formula, space group, experiment, theory, result
Sr6CaZr(BO3)6, R-3, -, r2SCAN, zz component of the Sr electric-field-gradient tensor in its principal axis system -6.14 ×10²¹ V/m²; EFG asymmetry (Sr) 0.86; Sr quadrupolar coupling constant CQ (absolute value) 45.3 MHz; highest-frequency Sr NQR line 7.07 MHz; zz component of the Ca electric-field-gradient tensor in its principal axis system -1.04 ×10²¹ V/m²; EFG asymmetry (Ca) 0.00
La2Ni3Ga, P63/mmc, -, r2SCAN, zz component of the La electric-field-gradient tensor in its principal axis system -8.48 ×10²¹ V/m²; EFG asymmetry (La) 0.00; La quadrupolar coupling constant CQ (absolute value) 42.2 MHz; highest-frequency La NQR line 9.05 MHz; zz component of the Ga electric-field-gradient tensor in its principal axis system 8.85 ×10²¹ V/m²; EFG asymmetry (Ga) 0.00
Sc4W2Zn3C3, C2/c, -, r2SCAN, zz component of the W electric-field-gradient tensor in its principal axis system 12.4 ×10²¹ V/m²; EFG asymmetry (W) 0.09
Sc3Cu2Ga9, Immm, -, r2SCAN, zz component of the Cu electric-field-gradient tensor in its principal axis system -0.54 ×10²¹ V/m²; EFG asymmetry (Cu) 0.17; Cu quadrupolar coupling constant CQ (absolute value) 2.87 MHz; highest-frequency Cu NQR line 1.44 MHz
Ba4Cu, Pm-3m, -, r2SCAN, zz component of the Cu electric-field-gradient tensor in its principal axis system 0.00 ×10²¹ V/m²
Sr2NiSbN, P4/mmm, -, r2SCAN, zz component of the Sr electric-field-gradient tensor in its principal axis system 6.95 ×10²¹ V/m²; EFG asymmetry (Sr) 0.31; Sr quadrupolar coupling constant CQ (absolute value) 51.2 MHz; highest-frequency Sr NQR line 8.47 MHz; zz component of the Ni electric-field-gradient tensor in its principal axis system -1.35 ×10²¹ V/m²; EFG asymmetry (Ni) 0.00
Ba6SbP2I3, C2/m, -, r2SCAN+rVV10, zz component of the Sb electric-field-gradient tensor in its principal axis system 4.76 ×10²¹ V/m²; EFG asymmetry (Sb) 0.04; Sb quadrupolar coupling constant CQ (absolute value) 62.5 MHz; highest-frequency Sb NQR line 18.7 MHz; zz component of the P electric-field-gradient tensor in its principal axis system 1.20 ×10²¹ V/m²; EFG asymmetry (P) 0.03
KTlBaCl6, P-31c, -, r2SCAN+rVV10, zz component of the K electric-field-gradient tensor in its principal axis system 0.78 ×10²¹ V/m²; EFG asymmetry (K) 0.00; K quadrupolar coupling constant CQ (absolute value) 1.14 MHz; highest-frequency K NQR line 0.568 MHz; zz component of the Tl electric-field-gradient tensor in its principal axis system 1.27 ×10²¹ V/m²; EFG asymmetry (Tl) 0.00
La7Ru2Ag2, Cmmm, -, r2SCAN, zz component of the Ru electric-field-gradient tensor in its principal axis system -8.05 ×10²¹ V/m²; EFG asymmetry (Ru) 0.42; Ru quadrupolar coupling constant CQ (absolute value) 89.5 MHz; highest-frequency Ru NQR line 26.0 MHz; zz component of the Ag electric-field-gradient tensor in its principal axis system 2.27 ×10²¹ V/m²; EFG asymmetry (Ag) 0.75
Ca3Ce2HfN6, C2/m, -, r2SCAN, zz component of the Ce electric-field-gradient tensor in its principal axis system 16.3 ×10²¹ V/m²; EFG asymmetry (Ce) 0.05; zz component of the Hf electric-field-gradient tensor in its principal axis system 5.33 ×10²¹ V/m²; EFG asymmetry (Hf) 0.19; Hf quadrupolar coupling constant CQ (absolute value) 434 MHz; highest-frequency Hf NQR line 92.7 MHz
Li3Er2YSe6, C2/m, -, r2SCAN, zz component of the Y electric-field-gradient tensor in its principal axis system 0.57 ×10²¹ V/m²; EFG asymmetry (Y) 0.12
ordered Ba1.5Ca0.5Ge, Ibam, -, r2SCAN, zz component of the Ca electric-field-gradient tensor in its principal axis system -0.69 ×10²¹ V/m²; EFG asymmetry (Ca) 0.08; Ca quadrupolar coupling constant CQ (absolute value) 0.681 MHz; highest-frequency Ca NQR line 0.146 MHz; zz component of the Ge electric-field-gradient tensor in its principal axis system 2.08 ×10²¹ V/m²; EFG asymmetry (Ge) 0.47
thiospinel CuTi2S4, -, -, r2SCAN, zz component of the Cu electric-field-gradient tensor in its principal axis system 0.00 ×10²¹ V/m²; zz component of the Ti electric-field-gradient tensor in its principal axis system 1.71 ×10²¹ V/m²; EFG asymmetry (Ti) 0.00; Ti quadrupolar coupling constant CQ (absolute value) 10.2 MHz; highest-frequency Ti NQR line 2.18 MHz; zz component of the S electric-field-gradient tensor in its principal axis system 1.83 ×10²¹ V/m²
Ta4S9Cl8, I4mm, -, r2SCAN+rVV10, zz component of the Ta electric-field-gradient tensor in its principal axis system -7.16 ×10²¹ V/m²; EFG asymmetry (Ta) 0.95; Ta quadrupolar coupling constant CQ (absolute value) 549 MHz; highest-frequency Ta NQR line 106 MHz
W6MoCr, P4/mmm, -, r2SCAN, zz component of the Mo electric-field-gradient tensor in its principal axis system 0.39 ×10²¹ V/m²; EFG asymmetry (Mo) 0.00; Mo quadrupolar coupling constant CQ (absolute value) 0.207 MHz; highest-frequency Mo NQR line 0.062 MHz; zz component of the Cr electric-field-gradient tensor in its principal axis system -0.20 ×10²¹ V/m²; EFG asymmetry (Cr) 0.00
AlTa4Te8, F-43m, -, r2SCAN+rVV10, zz component of the Al electric-field-gradient tensor in its principal axis system 0.00 ×10²¹ V/m²; zz component of the Ta electric-field-gradient tensor in its principal axis system 1.90 ×10²¹ V/m²; EFG asymmetry (Ta) 0.00; Ta quadrupolar coupling constant CQ (absolute value) 146 MHz; highest-frequency Ta NQR line 31.2 MHz
KLi2VS4, Ama2, -, r2SCAN+rVV10, zz component of the K electric-field-gradient tensor in its principal axis system -1.04 ×10²¹ V/m²; EFG asymmetry (K) 0.99; K quadrupolar coupling constant CQ (absolute value) 1.51 MHz; highest-frequency K NQR line 0.869 MHz; zz component of the V electric-field-gradient tensor in its principal axis system -1.32 ×10²¹ V/m²; EFG asymmetry (V) 0.80
SrSbO3, P21/c, -, r2SCAN, zz component of the Sr electric-field-gradient tensor in its principal axis system -5.01 ×10²¹ V/m²; EFG asymmetry (Sr) 0.21; Sr quadrupolar coupling constant CQ (absolute value) 36.9 MHz; highest-frequency Sr NQR line 6.14 MHz
SrZrO3, C2/m, "SrZrO3 (Pnma): field gradient asymmetry 0.62 (for Sr, by nuclear magnetic resonance), quadrupole coupling 31.2 MHz (for Sr, for ⁸⁷Sr, by nuclear magnetic resonance)", r2SCAN, zz component of the Sr electric-field-gradient tensor in its principal axis system 10.6 ×10²¹ V/m²; EFG asymmetry (Sr) 0.33; Sr quadrupolar coupling constant CQ (absolute value) 78.5 MHz; highest-frequency Sr NQR line 13.0 MHz; zz component of the Zr electric-field-gradient tensor in its principal axis system -5.65 ×10²¹ V/m²; EFG asymmetry (Zr) 0.86
Pt5InSb, P4/mmm, -, r2SCAN, zz component of the In electric-field-gradient tensor in its principal axis system -1.12 ×10²¹ V/m²; EFG asymmetry (In) 0.00; In quadrupolar coupling constant CQ (absolute value) 21.0 MHz; highest-frequency In NQR line 3.50 MHz; zz component of the Sb electric-field-gradient tensor in its principal axis system -1.72 ×10²¹ V/m²; EFG asymmetry (Sb) 0.00
Ba4Cu2Sc2O9, Fmmm, -, r2SCAN+U, zz component of the Ba electric-field-gradient tensor in its principal axis system 10.1 ×10²¹ V/m²; EFG asymmetry (Ba) 0.91; Ba quadrupolar coupling constant CQ (absolute value) 57.5 MHz; highest-frequency Ba NQR line 32.5 MHz; zz component of the Cu electric-field-gradient tensor in its principal axis system 7.44 ×10²¹ V/m²; EFG asymmetry (Cu) 0.56
Na2PaSb2Se6, C2/m, -, r2SCAN+rVV10, zz component of the Na electric-field-gradient tensor in its principal axis system 0.26 ×10²¹ V/m²; EFG asymmetry (Na) 0.27; Na quadrupolar coupling constant CQ (absolute value) 0.647 MHz; highest-frequency Na NQR line 0.327 MHz; zz component of the Sb electric-field-gradient tensor in its principal axis system 3.63 ×10²¹ V/m²; EFG asymmetry (Sb) 0.67
YNiRu2C, P4/mmm, -, r2SCAN, zz component of the Ru electric-field-gradient tensor in its principal axis system 7.48 ×10²¹ V/m²; EFG asymmetry (Ru) 0.42; Ru quadrupolar coupling constant CQ (absolute value) 83.2 MHz; highest-frequency Ru NQR line 24.2 MHz; zz component of the C electric-field-gradient tensor in its principal axis system 1.16 ×10²¹ V/m²; EFG asymmetry (C) 0.00
CuAg4In, P4/mmm, -, r2SCAN, zz component of the Cu electric-field-gradient tensor in its principal axis system 0.11 ×10²¹ V/m²; EFG asymmetry (Cu) 0.00; Cu quadrupolar coupling constant CQ (absolute value) 0.586 MHz; highest-frequency Cu NQR line 0.293 MHz